Computed values

CaZnSe2 (space group R-3m) by r²SCAN => calculated density 4.903 g/cm³, average nearest-neighbor distance 2.766 Å, cell length a 3.985 Å, unit-cell parameter c 19.46 Å, average Ca-site bond length (6 nearest neighbors) 2.925 Å
tetragonal intermetallic ScPt2Ag (space group P4/mmm) by HSE => lowest q = 0 optical phonon frequency ν_opt (minus sign if imaginary) 97.05 1/cm
monoclinic AsPS3 (space group Pc) by r2SCAN+D3(BJ) => V/N 23.1 Å³ per atom
NaAlVO4 (space group I-4) by GGA-PBEsol => electronic density of states near the Fermi level (within about 0.2 eV) 0.655 states/eV per atom, degree of spin polarisation around E_F 100 %, polycrystalline shear modulus in the Voigt-Reuss-Hill approximation 18.29 GPa, modulus of elasticity (Hill average) 48.04 GPa, C11 73.98 GPa, C12 29.40 GPa
SrCuSi (space group P63/mmc) by BEEF-vdW => electronic density of states near the Fermi level (within about 0.2 eV) 0.747 states/eV per atom
tetragonal calcium silver selenide CaAg2Se2 (space group I4/mmm) by HSE => computed band gap 1.02 eV
Hf2ZrS6 (space group Cm) by r²SCAN => V/N 22.8 Å³ per atom
monoclinic As3BeCdSbSn2 (space group Cm), -3.6% equibiaxial strain in (001) by SG4 => lowest q = 0 optical phonon frequency ν_opt (minus sign if imaginary) 40.69 1/cm
SC16 GaAs (space group Pa-3), +0.75% biaxial strain in the (111) plane by GFN1-xTB (tight binding) => V/N 22.3 Å³ per atom [expt.: unstrained GaAs (F-43m): volume = 22.59 Å³/atom (diffraction)]
AgInGa4Te3SSe4 (space group Cm) by HSE => average distance d_avg from S to the 3 nearest atoms 2.424 Å, average distance d_avg from Te to the 3 nearest atoms 2.703 Å
hexagonal zirconium ruthenium aluminum carbide Zr4RuAlC2 (space group P-6m2) by PBEsol+DMFT => computed band gap 0.00 eV
Cu2VS4 (space group P-42m) by optB88-vdW => electronic density of states near the Fermi level (within about 0.4 eV) 0.630 states/eV per atom
tetragonal silver zinc aluminum selenide AgZn2AlSe4 (space group I-42m) by r²SCAN => ε_s 9.2
trigonal beryllium sulphide (space group P-3m1), -3% equibiaxial strain in (0001) by PBEsol+D3(BJ) (remark: without LO-TO splitting) => highest optical phonon frequency at Γ 666 1/cm
TeS2 (space group R-3m), +3.6% uniaxial strain along [11-20] by DFT-LDA => strain-induced change in total energy 7.280 meV atom⁻¹, uniaxial stress (tension positive) 2.592 GPa
ZnSn2 (space group Fm-3m) by r²SCAN => V/N 24.9 Å³ per atom